According to mBJ, Zn4CdSe3Te2 (Cm) ((001) plane strained biaxially by +0.8%) has a calculated smallest direct gap of 1.954 eV.
According to HSE06+D3, C2N4O4S3 (C2/c) ((001) plane strained biaxially by -2%) has a calculated smallest direct gap of 2.739 eV, an E_strain of 1.318 meV atom⁻¹ and a mean in-plane stress (negative in compression) of -0.451 GPa.
According to GW (G0W0@r2SCAN), LiCsTeBr4Cl2 (C2) has a calculated smallest direct gap of 4.621 eV.
According to N12, C16H4I4N4 (P-1) (at 1.5 GPa) has a calculated smallest direct gap of 1.207 eV.
According to HSE06 hybrid DFT, In2ZrCl6 (R-3) (on the lattice of In2ZrBr6) has a calculated smallest direct gap of 3.833 eV.
According to DD-RSH-CAM, C2H4N2O2 (P21/c) (at a pressure of 3 GPa) has a calculated smallest direct gap of 6.767 eV.
According to mBJ, pyrochlore-type indium disilicate (at a pressure of 10 GPa) has a calculated smallest direct gap of 4.865 eV.
According to MS2, SrCF (C2/m) has a calculated smallest direct gap of 4.341 eV.
At the HSE06 hybrid DFT level, In2Zn5S8 (I-4m2) (+1.6% [110] uniaxial strain) shows a calculated smallest direct gap of 2.619 eV, a harmonic average of the effective mass of holes over crystal directions of 0.608 m0, an E_strain of 0.212 meV atom⁻¹ and a uniaxial tensile stress (negative in compression) of 0.764 GPa. Experimentally, unstrained In2Zn5S8 (P3m1) has a band gap of 2.88 eV (powder, diffuse reflectance).
At the HSE06 hybrid DFT level, Al3In2As3Sb2 (Imm2) ((001) plane strained biaxially by +1%) shows a calculated smallest direct gap of 1.032 eV, an E_strain of 1.431 meV atom⁻¹ and a mean in-plane stress (negative in compression) of 0.897 GPa.
At the HSE06 hybrid DFT level, LuLiTe2 (R-3m) shows a calculated smallest direct gap of 3.175 eV and a harmonic average of the effective mass of holes over crystal directions of 0.352 m0.
According to HSE06 hybrid DFT, PTlF6 (R-3) has a calculated smallest direct gap of 7.381 eV and a harmonic average of the effective mass of holes over crystal directions of 3.669 m0.
According to mBEEF, ordered Sn1.5Si1.5N4 (C2) (+1.5% [001] uniaxial strain, lateral dimensions fixed) has a calculated smallest direct gap of 1.811 eV.
According to HSE06 hybrid DFT, ZnMg5S2Te4 (Cm) has a calculated smallest direct gap of 2.622 eV.
At the r2SCAN meta-GGA level, Al2InSb3 (Imm2) shows a calculated smallest direct gap of 1.266 eV.
At the HSE06+D3(BJ) level, C2H8ClN5O (P-1) (-4.5% [001] uniaxial strain, lateral dimensions fixed) shows a calculated smallest direct gap of 5.952 eV.